With RPBE, we obtain for a (001)-oriented PtLi2F6 surface (space group #136) (18.3 Å film) a conduction band minimum below the vacuum level of 4.3 eV.
With DFT (PBEsol), we obtain for a nanosheet of Mo2WS6 a conduction band minimum below the vacuum level of 4.2 eV.
With r2SCAN+D3(BJ), we obtain for a nanosheet of YLaO2I2 (space group #74) (1 layer) a conduction band minimum below the vacuum level of 2.6 eV.
With r2SCAN meta-GGA, we obtain for a (110)-oriented thortveitite-type V2Cd2O7 surface (5.5 Å film) a conduction band minimum below the vacuum level of 4.6 eV.
Calculations on a (11-20)-oriented AlInPAs surface (space group #156) (6.2 Å film) with HSE06@PBE yield a conduction band minimum below the vacuum level of 4.2 eV.
Calculations on a (11-20)-oriented hexagonal Y2O2S surface (space group #164) (3.8 Å film) with DFT (PBE) yield a conduction band minimum below the vacuum level of 2.3 eV.
With DFT (PBE), we obtain for a sheet of HfSn3S4Se4 (space group Pm) (1 layer) (remark: doubtful) a conduction band minimum below the vacuum level of 5.6 eV.
Calculations on a neutral hafnium-on-platinum antisite in a sheet of PtZrHfS6 (36-atom cell) with vdW-DF2 yield a conduction band minimum below the vacuum level of 5.3 eV.
Calculations on a nanosheet of MoSSe with DFT (PBE) yield a conduction band minimum below the vacuum level of 4.1 eV.
Calculations on a nanosheet of GaGeTe (space group #166) (1 layer) with DFT-LDA yield a conduction band minimum below the vacuum level of 4.2 eV.
With HSE06@PBE, we obtain for a (111) slab of Rb2S (about 9 Å thick, with K for the outermost Rb) a conduction band minimum below the vacuum level of 1.3 eV.
Calculations on a (0001) slab of Lu2O3 (about 12 Å thick) with DFT-LDA yield a conduction band minimum below the vacuum level of 3.4 eV.
With rev-vdW-DF2, we obtain for a nanosheet of HSnPO3 (space group #9) (2 layers) a conduction band minimum below the vacuum level of 2.5 eV.
With PBE+D4, we obtain for a (11-20)-oriented ordered K0.5Na0.5I surface (space group #166) (4.7 Å film) a conduction band minimum below the vacuum level of 2.0 eV.
Calculations on a (100)-oriented beta-Ag2Se surface (4.5 Å film) with DFT (PBEsol) yield a conduction band minimum below the vacuum level of 4.2 eV.
With DFT (PBEsol), we obtain for a (010)-oriented SnMgO2 surface (space group #11) (5.3 Å film) a conduction band minimum below the vacuum level of 3.1 eV.
With PBE0@PBE, we obtain for a (110)-oriented tetragonal SiS2 surface (17.1 Å film) a conduction band minimum below the vacuum level of 3.6 eV.
With PBEsol+D3(BJ), we obtain for a (010)-oriented ordered Ga0.5Al0.5As surface (space group #26) (20.8 Å film) a conduction band minimum below the vacuum level of 4.0 eV.
With rSCAN, we obtain for a nanosheet of SnZrS4 (space group #10) (2 layers) a conduction band minimum below the vacuum level of 6.4 eV.
Calculations on a nanosheet of Bi4AsTe4Cl (space group #12) (1 layer) with PBE+D3 yield a conduction band minimum below the vacuum level of 4.5 eV.
With r2SCAN+D3(BJ), we obtain for a (010)-oriented AlGa3N2P2 surface (space group #8) (5.3 Å film) a conduction band minimum below the vacuum level of 4.3 eV.
Calculations on a (0001)-oriented β-Ge3N4 surface (space group #176) (6.2 Å film) with DFT (PBE) yield a conduction band minimum below the vacuum level of 5.0 eV.
Calculations on the (010) surface of Ta2O5 (space group Pmmn) (13.0 Å film) with DFT (PBEsol) yield a conduction band minimum below the vacuum level of 4.7 eV. Experimentally, Ta2O5 (phase not stated) has an electron affinity of 3.2 eV.
With DFT (PBEsol), we obtain for a (100)-oriented anatase TiO2 surface (space group #141) (5.7 Å film) a conduction band minimum below the vacuum level of 4.7 eV. Measurements on TiO2 (anatase, I41/amd) find an electron affinity of 3.9 eV.
With PBE0@PBE, we obtain for a nanosheet of ordered InTe0.5Se0.5 (space group #160) (1 layer) (remark: doubtful) a conduction band minimum below the vacuum level of 3.9 eV.
Calculations on a (001)-oriented barite-type KO4Cl surface (3.6 Å film) with DFT (PBE) yield a conduction band minimum below the vacuum level of 1.1 eV.
With PBEsol+D3(BJ), we obtain for a nanosheet of Zn2GeP2Cl2 (space group #5) (1 layer) (remark: doubtful) a conduction band minimum below the vacuum level of 3.8 eV.
Calculations on a (10-10)-oriented wurtzite GaN surface (11.0 Å film) with LAK yield a conduction band minimum below the vacuum level of 3.8 eV. In experiments on it, the electron affinity is 4.06 eV ((10-10) face, scanning tunnelling spectroscopy in vacuum).
With HSE06 hybrid DFT, we obtain for a (010)-oriented Al2Ga2InAs5 surface (space group #8) (6.2 Å film) a conduction band minimum below the vacuum level of 4.6 eV.
With DFT-LDA, we obtain for a (10-10)-oriented ordered Sn0.25Ge0.75 surface (space group #164) (7.2 Å film, hydrogen-capped) a conduction band minimum below the vacuum level of 3.5 eV.
With DFT (PBEsol), we obtain for a (0001)-oriented t-Te surface (11.9 Å film) a conduction band minimum below the vacuum level of 5.0 eV. As measured, Te (P3121) has an electron affinity of 4.6 eV.
Calculations on a (110) slab of KF (about 11 Å thick, with Na for the outermost K) with r2SCAN meta-GGA yield a conduction band minimum below the vacuum level of 1.1 eV.